First-principles data

Formula & Symmetry & System & Functional & Remark & Result & measured \\
\hline
trigonal InCuAg2 & P3m1 & 16 GPa & SCAN & - & volume 15.2 Å³/atom & - \\
hexagonal Al2W & P6422 & 6 GPa & SG4 & - & density of states within about 0.2 eV of the Fermi level 0.713 states/eV per atom & - \\
CoSeCl & C2/m & - & rVV10 & - & volume 19.3 Å³/atom & - \\
NiAs-type MoN & P63/mmc & - & DFT-HSE06 & - & density of states within about 0.2 eV of the Fermi level 0.363 states/eV per atom; mean Fermi velocity 8.944 10⁵ m/s & - \\
monoclinic SnTl2SeTe & P21/m & - & optB88-vdW & - & computed smallest direct gap 0.658 eV & - \\
monoclinic In2TlCsICl3 & Cm & - & PBEsol+D3(BJ) & - & computed band gap 1.94 eV & - \\
rhombohedral ScGe3O6H3 & R3m & 6 GPa & DFT-r2SCAN & - & volume 11.9 Å³/atom & - \\
hexagonal BiAuMg & P63/mmc & - & DFT-PBEsol & - & volume 22.5 Å³/atom & - \\
B6As5Sb & Cm & - & GFN1-xTB (tight binding) & doubtful & mean electron effective mass 0.33 m_e & - \\
orthorhombic Ga3PdLa2 & Fmmm & - & rMS-RPBEl & doubtful: it includes the strain energy of another functional's geometry & formation energy -0.78 eV/atom & - \\
Heusler AlRu2Nb & - & - & DFT-PBEsol & - & volume 14.4 Å³/atom & volume = 14.43 Å³/atom (diffraction) \\
Sn3SeTe2 & I4/mmm & - & DFT-PBEsol & - & volume 29.5 Å³/atom & - \\